HSE gives Be2Sn2PAs3 (C2, monoclinic) (+3% biaxial strain parallel to (001)) a V/N of 22 Å³/atom.
PET-OMAD-S (machine-learned potential) predicts that Cr3Ge (Pm-3n) (-3% biaxial strain in the (001) plane) has a V/N of 11 Å³/atom.
GGA-PBEsol gives RbAlPH (P63mc) (-3% biaxial strain in the (0001) plane) a V/N of 21 Å³/atom.
r2SCAN+D3(BJ) gives BiAsSe3 (R3m) (at 3 GPa) a V/N of 24 Å³/atom.
LDA gives TiFeIrZn (F-43m, cubic) a V/N of 13 Å³/atom.
HSE predicts that TlFeB2O6 (R-3, rhombohedral) (remark: not the ground state) has a V/N of 10 Å³/atom.
Measurements on YAs (Fm-3m) find a volume of 24.21 Å³/atom (diffraction). GGA-PBEsol gives rock-salt YAs a V/N of 24 Å³/atom.
LDA predicts that MgZn3Se2Te2 (P3m1, trigonal) (-2.4% biaxial strain parallel to (0001)) has a V/N of 24 Å³/atom.